CaHo8Cu8Pb7 in Fmm2 by a learned potential, on a structure that the potential relaxed and DFT didn't => volume after relaxation with a machine-learning interatomic potential instead of DFT 22.18 Å³/atom, formation energy from a machine-learning potential on its own relaxed structure without DFT relaxation -0.332 eV atom⁻¹, MLIP energy above competing phases (MLIP-relaxed structure, no DFT relaxation) 157 meV/atom
ZrSi in Fm-3m by a learned potential, on a structure that the potential relaxed and DFT didn't => volume after relaxation with a machine-learning interatomic potential instead of DFT 19.24 Å³/atom, formation energy from a machine-learning potential on its own relaxed structure without DFT relaxation -0.703 eV atom⁻¹, MLIP energy above competing phases (MLIP-relaxed structure, no DFT relaxation) 258 meV/atom [measured: ZrSi (Cmcm): volume = 17.49 Å³/atom (diffraction); ZrSi (phase not stated): formation enthalpy = -155 kJ/mol (298 K)]